Simulation summary

| Formula | Space group | Case | Functional | Remark | Result | lab value |
|---|---|---|---|---|---|---|
| B2 CoTi | Pm-3m | - | LDA | - | net magnetic moment 0.0 μB/atom | - |
| rhombohedral Li5NCl2 | R-3m | -0.75% [1-100] uniaxial strain | r²SCAN | - | energy relative to the unstrained cell 0.195 meV/atom; uniaxial stress, positive in tension -0.625 GPa | - |
| fcc gold | - | under 5 GPa | GGA-PBEsol | - | density of states within about 0.2 eV of the Fermi level 0.279 states/eV per atom; mean Fermi velocity 13.48 10⁵ m/s; melting point 1355 K | Au (ccp, Fm-3m) at ambient pressure: melting point = 1063 °C |
| orthorhombic perovskite rubidium niobate | - | ε_biax = -3% in the (001) plane | GGA-PBEsol | - | lattice constant a 3.865 Å; lattice constant b 5.620 Å; lattice constant c 5.946 Å; density 5.822 g/cm³; mean distance to the nearest neighbour 2.062 Å; shortest distance from O to its first shell of neighbours 1.862 Å | RbNbO3 (orthorhombic perovskite, Amm2): a = 3.994, b = 5.822, c = 5.865 Å (single crystal, 293 K, single-crystal XRD, on the paper's own axes) |
| HfSSe | C2/m | +2.25% shear strain between [010] and [001] | PBE+D3(BJ) | - | theoretical smallest direct gap 0.404 eV | - |
| beta-tridymite silicon(IV) oxide | - | ε_biax = -2% in the (11-20) plane | PBE+D4 | - | theoretical band gap 5.3 eV | unstrained SiO2 (amorphous, fused silica): band gap = 9.0 eV (298 K) |
| monoclinic In10GaSn intermetallic | C2 | ε_biax = +1.2% in the (001) plane | GGA-PBE | - | density of states within about 0.4 eV of the Fermi level 0.484 states/eV per atom; mean in-plane stress, positive in tension 0.183 GPa | - |
| t-hafnium(IV) oxide | - | ε_biax = +1.5% in the (001) plane | GGA-PBEsol | - | lattice constant a 3.605 Å; lattice constant c 5.102 Å; density 10.54 g/cm³; mean distance to the nearest neighbour 2.072 Å; shortest distance from O to its first shell of neighbours 2.072 Å; longest distance from O to its first shell of neighbours 2.600 Å | unstrained HfO2 (phase not stated): density = 10.2 g/cm³ |
| rutile germanium(IV) oxide | P4_2/mnm | - | GGA-PBE | doubtful | static dielectric constant 15 | static permittivity = 14.5 (single crystal, in the basal plane, infrared reflectance) |
| WSe2 | - | sheet | GGA-PBE | - | electron affinity 3.5 eV | - |
| rhombohedral nickel hafnium oxide NiHfO3 | R-3 | - | AM05 | - | net magnetic moment 0.4 μB/atom | - |
| monoclinic Co2Pt2GeSi3 | Pm | - | MACE-MPA-0 (machine-learned potential) | - | shear modulus (Hill average) 79.75 GPa; Young's modulus (Hill average) 208.5 GPa | - |
| rhombohedral Al5AsSb4 | R3m | - | PET-OMAD-S (machine-learned potential) | - | lowest optical phonon at the zone centre (negative if imaginary) 38.54 cm⁻¹ | - |
| hexagonal tungsten molybdenum sulfide W3MoS8 | P-6m2 | - | GGA-PBEsol | - | hole mass (harmonic mean over directions) 0.740 m_e | - |
| Hg8S7Se | P3m1 | - | PET-OMAD-S (machine-learned potential) | - | elastic constant C44 11.28 GPa | - |
| cubic InSn3 intermetallic | Fm-3m | - | PET-MAD-S 1.6 (machine-learned potential) | - | formation energy 0.2 eV/atom | - |
| PtAu | P-6m2 | - | GGA-PBEsol | - | volume 16 Å³/atom | - |
| trigonal In3GaSe3S | P3m1 | ε_biax = -1.6% in the (0001) plane | HSE06@PBE | - | theoretical smallest direct gap 1.392 eV | - |
| beta-cobalt metal | - | - | GGA-PBE | - | net magnetic moment 1.6 μB/atom | saturation moment per atom = 1.7 μB (close-packed cubic) |
| orthorhombic SnGeO4 | Cmmm | ε_biax = +3% in the (010) plane | rigid-ion Morse (force field) | without LO-TO splitting | highest zone-center phonon frequency 873 cm-1 | - |
| tetragonal lutetium orthotantalate (LuTaO4) | P-4m2 | - | RPBE | - | theoretical smallest direct gap 2.715 eV | - |
| tetragonal lead hafnium titanium oxide Pb2HfTiO6 | P4mm | ε_biax = -2% in the (001) plane | GGA-PBE | - | hole mass (harmonic mean over directions) 0.548 m_e; energy relative to the unstrained cell 4.755 meV/atom; mean in-plane stress, positive in tension -2.376 GPa | - |
| orthorhombic Nb4CN3 | Cmmm | keeping the Hf4CN3 lattice | LDA | - | density of states within about 0.2 eV of the Fermi level 0.451 states/eV per atom | - |
| CrNiP2 | P-3m1 | - | PET-OMat-S (machine-learned potential) | without LO-TO splitting | highest zone-center phonon frequency 354 cm-1 | - |